crystal, symmetry, method, mean atomic volume [Å³ per atom], experiment
Ta₂Rh₂GaAl, Amm2, BEEF-vdW, 16, -
Sc₆CuTeSe, P6̄, DFT (PBEsol), 20, -
CsPbI₂Br, Cmc2₁, DFT (r2SCAN), 44, "CsPbI2Br (P21/m): volume = 48.16 Å³/atom (295 K, diffraction)"
Pt₆PbAl, P4/mmm, revTPSS, 16, -